{"compound": "CoGeNi2Si4", "space_group": "Pmm2, no. 25", "method": "PBEsol", "density [g/cm³]": 5.910, "mean distance to the nearest neighbour [Å]": 2.390, "lattice constant a [Å]": 2.740, "lattice constant b [Å]": 3.339, "lattice constant c [Å]": 11.10, "mean distance from the Ge site to its 10 nearest neighbours [Å]": 2.827}
{"compound": "V2Co3Cu", "space_group": "Amm2, no. 38", "method": "PBEsol", "density [g/cm³]": 8.459, "mean distance to the nearest neighbour [Å]": 2.377, "lattice constant a [Å]": 4.133, "lattice constant b [Å]": 4.125, "lattice constant c [Å]": 7.880, "mean distance from the Cu site to its 12 nearest neighbours [Å]": 2.563}
{"compound": "Nb4Pd3", "space_group": "P6/mmm, no. 191", "method": "r2SCAN", "density [g/cm³]": 9.838, "mean distance to the nearest neighbour [Å]": 2.627, "lattice constant a [Å]": 5.177, "lattice constant c [Å]": 5.024, "mean distance from the Pd site to its 4 nearest neighbours [Å]": 2.589}
{"compound": "NdBiTe", "space_group": "P4/nmm, no. 129", "lab value": "a = 4.425, c = 9.377 Å (ZrSiS-type tetragonal, 300 K, powder XRD)", "method": "PBEsol", "remark": "doubtful: the run may have ended in a false, metastable or unconverged electronic or spin state", "density [g/cm³]": 8.954, "mean distance to the nearest neighbour [Å]": 3.163, "lattice constant a [Å]": 4.415, "lattice constant c [Å]": 9.149, "mean distance from the Nd site to its 9 nearest neighbours [Å]": 3.307}
{"compound": "Ga2Te5 (digallium pentatelluride)", "space_group": "C2/m, no. 12", "lab value": "Ga2Te5 (tetragonal, I4/m): density = 5.85 g/cm³", "method": "PBEsol", "density [g/cm³]": 6.309, "mean distance to the nearest neighbour [Å]": 2.814, "lattice constant a [Å]": 11.04, "lattice constant b [Å]": 7.894, "lattice constant c [Å]": 4.898, "β of the conventional cell [°]": 106.6}
{"compound": "Ruddlesden–Popper K3Cd2F7", "space_group": "I4/mmm", "method": "r2SCAN", "density [g/cm³]": 3.724, "mean distance to the nearest neighbour [Å]": 2.324, "lattice constant a [Å]": 4.397, "lattice constant c [Å]": 21.92, "mean distance from the Cd site to its 6 nearest neighbours [Å]": 2.200}
{"compound": "VC (vanadium monocarbide)", "space_group": "Cmcm, no. 63", "lab value": "VC (Fm-3m): density = 5.77 g/cm³ (specific gravity)", "method": "PBEsol", "density [g/cm³]": 6.389, "mean distance to the nearest neighbour [Å]": 1.984, "lattice constant a [Å]": 2.973, "lattice constant b [Å]": 7.549, "lattice constant c [Å]": 2.917, "mean distance from the C site to its 2 nearest neighbours [Å]": 1.825}
{"compound": "Sn3Se4Te2", "space_group": "P3m1", "method": "r²SCAN+D3(BJ)", "density [g/cm³]": 6.114, "mean distance to the nearest neighbour [Å]": 2.797, "lattice constant a [Å]": 3.992, "lattice constant c [Å]": 18.25, "mean distance from the Sn site to its 6 nearest neighbours [Å]": 2.924}
{"compound": "C12H12N2Se2", "space_group": "P-1", "method": "HSE06+D3", "density [g/cm³]": 1.863, "mean distance to the nearest neighbour [Å]": 1.200, "lattice constant a [Å]": 6.717, "lattice constant b [Å]": 7.534, "lattice constant c [Å]": 7.507, "mean distance from the Se site to its first shell of neighbours [Å]": 1.908}
{"compound": "MgTaCu4", "space_group": "F-43m, no. 216", "method": "r2SCAN", "density [g/cm³]": 9.370, "mean distance to the nearest neighbour [Å]": 2.571, "lattice constant a [Å]": 6.880, "mean distance from the Ta site to its 16 nearest neighbours [Å]": 2.884}
{"compound": "AuZn", "space_group": "P21/m, no. 11", "method": "r2SCAN", "density [g/cm³]": 13.89, "mean distance to the nearest neighbour [Å]": 2.693, "lattice constant a [Å]": 5.018, "lattice constant b [Å]": 4.515, "lattice constant c [Å]": 5.535, "β of the conventional cell [°]": 90.01}
{"compound": "Nb2SnSe6", "space_group": "C2/m, no. 12", "method": "r²SCAN+rVV10", "density [g/cm³]": 5.961, "mean distance to the nearest neighbour [Å]": 2.622, "lattice constant a [Å]": 16.54, "lattice constant b [Å]": 3.590, "lattice constant c [Å]": 7.567, "β of the conventional cell [°]": 105.2}